Calculated properties

Calculations on cubic lead(II) zirconate (Pm-3m) with PET-OMat-S (machine-learned potential) yield a volume of 15 Å³ per atom. When PbZrO3 (Pbam) is measured, the volume is 14.25 Å³/atom (300 K, diffraction).